Calculated properties

DFT (PBEsol) predicts that CuInSe2 (R3m) (remark: without LO-TO splitting) has a highest Γ-point phonon frequency of 225 cm^-1. When CuInSe2 (I-42d) is measured, the highest zone-centre phonon is 212 cm⁻¹ (unpolarised far-infrared reflectivity).

r²SCAN+rVV10 gives TiMoAl2 (No. 123) (remark: doubtful) an average vF of 3.368 10⁵ m/s.

DFT (PBEsol) predicts that eta carbide (Fe2C) (ferromagnetic (001) planes stacked antiferromagnetically) has a magnetic moment per atom of 0.00 Bohr magnetons per atom. In experiments on Fe2C (ε), the saturation moment per atom is 1.15 μB.

DFT (PBE) gives a two-dimensional structure of MnBiSbTe4 (+1.2% equibiaxial in-plane strain) a directional harmonic mean hole mass ⟨1/mh*⟩⁻¹ of 0.301 m_0, a highest spin magnetic moment among all atomic sites of 4.098 μ_B, an E_strain of 1.735 meV atom⁻¹ and a mean in-plane 2D stress (positive = tensile) of 1.098 N/m.

PBE+U gives Eu6FeNiTl (No. 71) a volume of 33.0 A^3/atom.

MACE-MPA-0 (machine-learned potential) predicts that AuCu3Sn4 (P2/m) (+1.5% biaxial strain in the (001) plane, other dimensions held) has an E_strain of 4.248 meV atom⁻¹ and an average in-plane stress (tensile positive) of 2.123 GPa.

MACE-MPA-0 (machine-learned potential) gives Ca2HfRuO6 (No. 12) a volume of 12.5 A^3/atom.

PBE+U gives Li3CrAl2O6 (P21/c) a ΔHf of -2.71 eV/atom.